| formula | symmetry | system | functional | remark | result | expt. |
|---|---|---|---|---|---|---|
| LiBSnO4 | I-4, #82 | - | optPBE-vdW | - | B0 81 GPa | - |
| Be2MgSeS2 | Cc, #9 | +2.4% uniaxial strain along [001], other dimensions held | SG4 | without LO-TO splitting | highest phonon wavenumber at q = 0 (without LO–TO splitting) 555 cm^-1 | - |
| Bi4O7 | P-1 | - | r2SCAN+D4 | - | theoretical smallest valence-to-conduction band gap at the same k-point 1.657 eV | band gap 1.82 eV (powder, UV-vis diffuse reflectance) |
| Au2CuPt6La3 | C2/m, #12 | - | PET-OMat-S (machine-learned potential) | - | Voigt–Reuss–Hill shear modulus 21.10 GPa; Young's modulus (Voigt–Reuss–Hill average) 59.84 GPa; maximum zone-centre phonon frequency ω_max of the modelled cell 160.5 cm^-1; VRH Poisson's ratio 0.418; polycrystalline longitudinal sound velocity 3.208 km s⁻¹; speed of sound (shear waves, polycrystal) 1.203 km s⁻¹ | - |
| Cu3Cr | Fm-3m, #225 | - | PBEsol | not the ground state | net magnetic moment μ 0.9 Bohr magnetons per atom | - |
| MgCdSSe | P3m1 | - | PET-OMAD-S (machine-learned potential) | - | lattice thermal conductivity at 300 K, averaged over x, y and z 7.945 W m-1 K-1; κph(300 K) perpendicular to the c axis 8.257 W m-1 K-1; κL along the c axis at 300 K 7.320 W m-1 K-1; Tr(κL)/3 at 300 K with zero isotopic mass variance 8.170 W m-1 K-1 | - |
| TiSiC2 | R3m, #160 | +2% biaxial strain in the (0001) plane, other dimensions held | HSE06 | - | theoretical smallest valence-to-conduction band gap at the same k-point 1.940 eV; strain energy Es 13.47 meV/atom; average of the two in-plane principal stresses (tension taken as positive) 8.925 GPa | - |
| SnAuCu | P4/nmm, #129 | - | PBEsol | - | volume per atom 19 Å^3/atom | - |
| Al3P2As | I-4m2, #119 | +2% biaxial strain in the (001) plane | r2SCAN+D4 | - | strain energy Es 6.694 meV/atom; average of the two in-plane principal stresses (tension taken as positive) 2.538 GPa | - |
| FeLiO3 | R-3, #148 | - | PBEsol | - | net magnetic moment μ 0.0 Bohr magnetons per atom | - |
| rock-salt HfN | Fm-3m | -1.2% uniaxial strain along [111] | r²SCAN | - | near-Fermi-level density of states (DOS, window half-width ≈ 0.2 eV) 0.291 states/eV per atom; mean carrier speed at the Fermi energy 11.17 10⁵ m/s; strain energy Es 1.868 meV/atom; uniaxial stress σ (positive in tension) -4.238 GPa | - |
| HgCd5S4Se2 | C2, #5 | - | HSE06+D3(BJ) | - | directionally averaged hole effective mass (harmonic mean) 0.592 m_e | - |
| Hf3TiS5Se3 | P3m1, #156 | - | PBEsol | doubtful: it includes the strain energy of another functional's geometry | formation energy -1.5 eV atom⁻¹ | - |
| CuScY | I4mm, #107 | - | PBEsol | - | near-Fermi-level density of states (DOS, window half-width ≈ 0.2 eV) 1.434 states/eV per atom; mean carrier speed at the Fermi energy 1.760 10⁵ m/s; Voigt–Reuss–Hill shear modulus 31.36 GPa; Young's modulus (Voigt–Reuss–Hill average) 81.02 GPa; elastic constant C11 98.63 GPa; elastic constant C12 50.54 GPa | - |
| Bi2O2S | P-3m1 | +1% biaxial strain in the (0001) plane | AM05 | - | volume per atom 18 Å^3/atom | - |
| ZnInAsS | R3m | - | HSE06 | - | formation energy -0.6 eV atom⁻¹ | - |